According to PET-MAD-S 1.6 (machine-learned potential), WC (tungsten carbide) (P63mc) has a C44 of 17.49 GPa, a ν_H of 0.433, a speed of sound (longitudinal, polycrystalline) of 4.886 km/s, a polycrystalline transverse sound velocity of 1.683 km/s and a Θ_D (elastic) of 245.2 K. Experimentally, WC (P-6m2) has a Poisson's ratio of 0.22 (298 K), a longitudinal speed of sound of 6.89 km/s (ultrasonic), a transverse speed of sound of 4.4 km/s (ceramic, 98.5% dense, sound velocity measurement) and a Debye temperature of 617 K (from elastic constants, per gram-atom basis, average or preferred value). According to PET-OMAD-S (machine-learned potential), LiGaTe2 (R-3m) has a C44 of 22.64 GPa, a ν_H of 0.278, a speed of sound (longitudinal, polycrystalline) of 3.309 km/s, a polycrystalline transverse sound velocity of 1.835 km/s and a Θ_D (elastic) of 211.6 K. According to PET-OMat-S (machine-learned potential), HfCrN2 (P-3m1) has a C44 of 116.7 GPa, a ν_H of 0.267, a speed of sound (longitudinal, polycrystalline) of 6.205 km/s, a polycrystalline transverse sound velocity of 3.497 km/s and a Θ_D (elastic) of 525.9 K. At the DFT-PBEsol level, MgIn3 (Pm-3m) shows a C44 of 11.47 GPa, a ν_H of 0.404, a speed of sound (longitudinal, polycrystalline) of 3.008 km/s, a polycrystalline transverse sound velocity of 1.208 km/s and a Θ_D (elastic) of 141.6 K. At the SevenNet-l3i5 (machine-learned potential) level, trigonal selenium (remark: doubtful: it relaxed to a cell whose proportions differ from the given one's by over 8%) shows a C44 of 1.60 GPa, a ν_H of 0.294, a speed of sound (longitudinal, polycrystalline) of 1.308 km/s, a polycrystalline transverse sound velocity of 0.707 km/s and a Θ_D (elastic) of 71.94 K. Measurements on it find a C44 of 18.3 GPa (at room temperature, on a single crystal), a Poisson's ratio of 0.27 (from measured elastic constants, ultrasonic), a longitudinal speed of sound of 3350 m/s, or 3.35 km/s (293 K) and a Debye temperature of 152 K (calorimetric, low-temperature limit). Measurements on Se (amorphous) find a transverse speed of sound of 0.96 km/s (290 K). At the PET-OMat-S (machine-learned potential) level, RuCoPdSi6 (P3m1) shows a C44 of 56.18 GPa, a ν_H of 0.373, a speed of sound (longitudinal, polycrystalline) of 6.067 km/s, a polycrystalline transverse sound velocity of 2.730 km/s and a Θ_D (elastic) of 374.1 K. At the SevenNet-l3i5+D3(BJ) (machine-learned potential) level, LiCaGaAs2 (P3m1) shows a C44 of 25.17 GPa, a ν_H of 0.294, a speed of sound (longitudinal, polycrystalline) of 4.257 km/s, a polycrystalline transverse sound velocity of 2.301 km/s and a Θ_D (elastic) of 279.4 K. At the PET-OMat-S (machine-learned potential) level, IrCoNiSi6 (I4mm) shows a C44 of 56.88 GPa, a ν_H of 0.365, a speed of sound (longitudinal, polycrystalline) of 5.835 km/s, a polycrystalline transverse sound velocity of 2.690 km/s and a Θ_D (elastic) of 375.6 K.